Computed values

La2TiVO6 (P4/mmm) was studied in PBE, where its average volume per atom equals 12.2 A^3/atom.
Ca3MgCrO6 (C2/c) was studied in PBE+U, where its average volume per atom equals 12.0 A^3/atom.
Within PBEsol, CdGeNAs (P3m1) (at p = 1 GPa) is found to have an average volume per atom of 19.1 A^3/atom.
Within r2SCAN, ordered AgBr0.75Cl0.25 (Pm-3m) is found to have an average volume per atom of 23.5 A^3/atom.
NbAl2 (I4/mmm) (at p = 6 GPa) was studied in PBEsol, where its average volume per atom equals 15.5 A^3/atom.
Within PBE, MgZn7O8 (Pm) (+0.8% biaxial strain in the (010) plane) is found to have an average volume per atom of 12.5 A^3/atom.
Experiment gives unstrained InGaO3 (P63/mmc) a volume of 11.42 Å³/atom (diffraction). InGaO3 (R3c) ((11-20) in-plane biaxial strain of +3%) was studied in PBE, where its average volume per atom equals 11.9 A^3/atom.
Within MACE-MPA-0 (machine-learned potential), Sn5C3Ge2 (R3m) is found to have an average volume per atom of 20.0 A^3/atom.
Within PBEsol, TiVSi4 (Amm2) ((001) in-plane biaxial strain of +1.2%) is found to have an average volume per atom of 13.5 A^3/atom.
As measured, TlO4Cl (F-43m) has a volume of 18.36 Å³/atom (diffraction). TlO4Cl (F-43m) was studied in PBE, where its average volume per atom equals 19.8 A^3/atom.
Ga2AlN3 (P3m1) was studied in PET-OMAD-S (machine-learned potential), where its average volume per atom equals 11.1 A^3/atom.
Ti3Mo3Cu7 (R3m) was studied in PET-OMat-S (machine-learned potential), where its average volume per atom equals 13.7 A^3/atom.
In experiments on Mg3Sb2 (P-3m1), the volume is 26.18 Å³/atom (diffraction). Within r2SCAN, Mg3Sb2 (P-3m1) is found to have an average volume per atom of 26.2 A^3/atom.
When unstrained SiO2 (C2221) is measured, the volume is 15.08 Å³/atom (diffraction). Within non-SCC DFTB (tight binding), orthorhombic tridymite (SiO2) (C222_1) ((001) in-plane biaxial strain of -1%) is found to have an average volume per atom of 13.6 A^3/atom.
Within GFN1-xTB (tight binding), CSi7 (P-43m) is found to have an average volume per atom of 18.9 A^3/atom.
CuAu-ordered In0.5Ga0.5P (P-4m2) was studied in PBE, where its average volume per atom equals 23.5 A^3/atom.
Within r2SCAN, TiZr2Ta5Si4 (Cmm2) is found to have an average volume per atom of 16.7 A^3/atom.
Within SevenNet-0 (machine-learned potential), ordered InP0.375As0.625 (Pm) (Pm-type order, 46% pairs of dissimilar atoms) is found to have an average volume per atom of 28.2 A^3/atom.
WAg (Cmmm) (at p = 5 GPa) was studied in rVV10, where its average volume per atom equals 16.7 A^3/atom.
Within PBEsol, SiGe (P21/m) (+2.4% biaxial strain in the (001) plane) is found to have an average volume per atom of 22.3 A^3/atom.
Within SevenNet-0 (machine-learned potential), CoCuSbP (P3m1) ((11-20) in-plane biaxial strain of -1%) is found to have an average volume per atom of 15.6 A^3/atom.
Experiment gives NbN (P-6m2) a volume of 10.44 Å³/atom (diffraction). Within BLYP, WC-type NbN (P-6m2) is found to have an average volume per atom of 11.5 A^3/atom.
As measured, Si3N4 (P63/m) has a volume of 10.42 Å³/atom (diffraction). β-Si3N4 was studied in LDA, where its average volume per atom equals 10.3 A^3/atom.
In experiments on Se (P21/c), the volume is 29.81 Å³/atom (299 K, diffraction). Within PBE+D3, Se (Pm-3m) is found to have an average volume per atom of 22.1 A^3/atom.